Q: What does CHGNet 0.3.0 (machine-learned potential) give for WAs2 (C2/m)?
A: The V/N is 17 Å3/atom.

Q: What does PBE+D3 give for the (10-10) surface of ZnO (zinc(II) oxide) (thickness t = 5.6 Å)?
A: The EA is 4.5 eV.
When the (10-10) surface of ZnO (P63mc) is measured, the electron affinity is 4.6 eV ((10-10) face).

Task: estimate the PBEsol result for a zirconium-on-hafnium substitution in rhombohedral CHf2N4Ti3 (R-3m, No. 166) (25% Zr-doped).
Answer: electronic density of states near the Fermi level (within about 0.4 eV) 0.362 states/eV per atom

Q: What does PBE+D3(BJ) give for a 2D sheet of rhombohedral ordered AlSe0.5S0.5 (R3m, No. 160) (1L nanosheet)?
A: The cleavage energy is 0.3 J m-2.